DFT results

* EuZr4S5 (space group P-6m2, no. 187): the Hubbard-I limit (on PBEsol, with multiplets scaled to measurement) f ion's valence in the Hubbard-I limit 2